rutile-type silica, substitutional Na impurity at the Si site, 6.25% Na / HSE06 / calculated largest energy gap near the Fermi level: 6.259 eV / total spin magnetic moment of the cell: 2.999 μB / highest spin magnetic moment among all atomic sites: 0.332 μB; vs measured: undoped SiO2 (P42/mnm): optical gap 8.75 eV (single crystal, 290 K, optical absorption threshold)
Ge6SSeTe4 [Pm], neutral Se antisite on the Ge site (next to 1 S), 24-atom cell / HSE06 / calculated largest energy gap near the Fermi level: 0.394 eV / calculated HOMO-LUMO gap: 0.394 eV
Br4Li2Mn [Cmmm] / HSE06 / calculated largest energy gap near the Fermi level: 4.446 eV / calculated HOMO-LUMO gap: 4.446 eV / highest spin magnetic moment among all atomic sites: 4.662 μB
manganese hexafluorotitanate [R-3], neutral F vacancy, 32-atom cell / PBEsol (remark: doubtful: the moment doesn't fit the electron count, so bands are partly filled on this k-mesh) / calculated largest energy gap near the Fermi level: 0.985 eV / calculated HOMO-LUMO gap: 0.000 eV
Cu2GeO4 [C2/c], substitutional Zn impurity at the Ge site, 1 in 4 / HSE03 (remark: doubtful) / calculated largest energy gap near the Fermi level: 1.249 eV
Ba2Lu2O5 [P4/mmm], substitutional Sc impurity at the Lu site, 1 in 8 / r2SCAN / calculated largest energy gap near the Fermi level: 2.408 eV / calculated HOMO-LUMO gap: 2.408 eV
O8SiSn6 [F-43m], substitutional Ge impurity at the Sn site, 16.7% Ge / AK13 / calculated largest energy gap near the Fermi level: 2.622 eV / calculated HOMO-LUMO gap: 2.622 eV
reidite (zirconium silicate) [I4_1/a], substitutional Sn impurity at the Si site, 1 in 4 / GW (G₀W₀@r²SCAN) / calculated largest energy gap near the Fermi level: 6.021 eV / calculated HOMO-LUMO gap: 6.021 eV; vs measured: undoped ZrSiO4 (body-centred tetragonal, I41/amd): band gap 6.5 eV (approximate experimental value)
FrCdCl3 [Pm-3m], neutral Cd vacancy, 40-atom cell / HSE06 (remark: doubtful: the moment doesn't fit the electron count, so bands are partly filled on this k-mesh) / calculated largest energy gap near the Fermi level: 3.566 eV / calculated HOMO-LUMO gap: 0.000 eV / total spin magnetic moment of the cell: 0.750 μB / highest spin magnetic moment among all atomic sites: 0.050 μB
LaScGeO5 [C2/c], Y substituting for La, 1 in 4 / TASK / calculated largest energy gap near the Fermi level: 5.475 eV / calculated HOMO-LUMO gap: 5.475 eV
Ga2S2Te [I4_1md], substitutional P impurity at the Ga site, 1 in 12 / r2SCAN / calculated largest energy gap near the Fermi level: 1.797 eV / calculated HOMO-LUMO gap: 1.797 eV
akimotoite (magnesium metasilicate) [R-3], substitutional Ag impurity at the Si site, 1 in 8 / HSE06 / calculated largest energy gap near the Fermi level: 4.573 eV / calculated HOMO-LUMO gap: 0.982 eV / total spin magnetic moment of the cell: 1 μB / highest spin magnetic moment among all atomic sites: 0.311 μB; vs measured: undoped MgSiO3 (enstatite, Pbca): band gap 8.8 eV (300 K, normal-incidence specular reflectance)
CdHgS3Zn [Pmm2], neutral Zn antisite on the S site (next to 1 Cd, 2 Hg and 1 Zn), 24-atom cell / r2SCAN / calculated largest energy gap near the Fermi level: 0.649 eV
PtS6SnZr [P3m1], substitutional Ta impurity at the Zr site, 1 in 4 / B3LYP / calculated largest energy gap near the Fermi level: 0.638 eV / calculated HOMO-LUMO gap: 0.000 eV
AgBi3Br2O4 [Amm2], neutral Br vacancy (20-fold site), 30-atom cell / PBEsol / calculated largest energy gap near the Fermi level: 1.306 eV / calculated HOMO-LUMO gap: 0.000 eV
Cd2S5SeZn4 [Cm], neutral native Se interstitial, 36-atom cell / HISS / calculated largest energy gap near the Fermi level: 2.162 eV / calculated HOMO-LUMO gap: 2.162 eV
LiO4Rb2V [Cmc2_1], neutral O vacancy (site 3 of 3), 32-atom cell / r2SCAN / calculated largest energy gap near the Fermi level: 2.797 eV / calculated HOMO-LUMO gap: 1.543 eV; vs measured: LiO4Rb2V (Cmc21): optical gap 3.8 eV (at an unstated temperature, by diffuse reflectance, on a polycrystalline sample)
InK2NaP2 [C2/c], substitutional C impurity at the P site, 1 in 8 / r2SCAN / calculated largest energy gap near the Fermi level: 0.947 eV / calculated HOMO-LUMO gap: 0.947 eV
CuBiO2 [Immm] / MN15 / calculated largest energy gap near the Fermi level: 3.438 eV / calculated HOMO-LUMO gap: 3.438 eV
orthorhombic MgGeN2 [Pna21] / DD-r²SCANH / calculated largest energy gap near the Fermi level: 4.786 eV / calculated HOMO-LUMO gap: 4.786 eV; vs measured: MgGeN2 (Pna21): band gap 4.28 eV (film, optical transmittance)
BiInS3 [Pnma], As substituting for Bi, 1 in 8 / GW (G₀W₀@PBE) / calculated largest energy gap near the Fermi level: 2.084 eV / calculated HOMO-LUMO gap: 2.084 eV; vs measured: BiInS3 (Pnma): band gap 1.3 eV (film, 500 nm, optical absorption)
ordered Hf0.8Zr0.2SSe [P3m1] / r²SCAN+D3(BJ) / calculated largest energy gap near the Fermi level: 0.573 eV / calculated HOMO-LUMO gap: 0.573 eV
Cd2HgS3 [Cm], substitutional Se impurity at the S site (site 2 of 6), 1 in 18 / r2SCAN / calculated largest energy gap near the Fermi level: 0.934 eV / calculated HOMO-LUMO gap: 0.934 eV
Ba6PtS5 [C2/m], neutral S vacancy (site 3 of 3), 36-atom cell / PBEsol / calculated largest energy gap near the Fermi level: 2.156 eV / calculated HOMO-LUMO gap: 0.074 eV
chalcopyrite copper aluminum ditelluride, substitutional Mn impurity at the Al site, 1 in 10 / r²SCANh (remark: doubtful: the step to a band edge, which was taken from another method's bands, may not hold here) / calculated largest energy gap near the Fermi level: 1.707 eV; vs measured: undoped CuAlTe2 (I-42d): band gap 2.06 eV
rock-salt magnesium selenide / HSE06 / calculated largest energy gap near the Fermi level: 2.660 eV / calculated HOMO-LUMO gap: 2.660 eV; vs measured: MgSe (zincblende, F-43m): band gap 4.0 eV
K3Au3As2 [R-3m] / DD-r²SCANH / calculated largest energy gap near the Fermi level: 1.828 eV / calculated HOMO-LUMO gap: 1.828 eV
Rb2TeN2 [C2/c], O substituting for N, 1 in 12 / SOGGA / calculated largest energy gap near the Fermi level: 0.911 eV / calculated HOMO-LUMO gap: 0.911 eV
Zr4S7Se, sheet / HSE06 / calculated largest energy gap near the Fermi level: 1.830 eV / calculated HOMO-LUMO gap: 1.830 eV
ordered Mo0.5W0.5O3 [P4mm], substitutional vanadium impurity at the W site, 1 in 4 / PBE0 (remark: doubtful: the moment doesn't fit the electron count, so bands are partly filled on this k-mesh) / calculated largest energy gap near the Fermi level: 0.839 eV / calculated HOMO-LUMO gap: 0.000 eV / total spin magnetic moment of the cell: 0.500 μB / highest spin magnetic moment among all atomic sites: 0.130 μB
Cu2As2ClF9 [P1], far pair / r²SCANh (remark: not the ground state; doubtful) / calculated largest energy gap near the Fermi level: 2.914 eV
α-tellurium dioxide [P4_12_12], substitutional P impurity at the O site, 12.5% P / AM05 / calculated largest energy gap near the Fermi level: 0.846 eV / calculated HOMO-LUMO gap: 0.000 eV; vs measured: TeO2 (P41212): optical gap 3.69 eV (from a Tauc plot for an indirect gap, at room temperature, by diffuse reflectance, on a powder)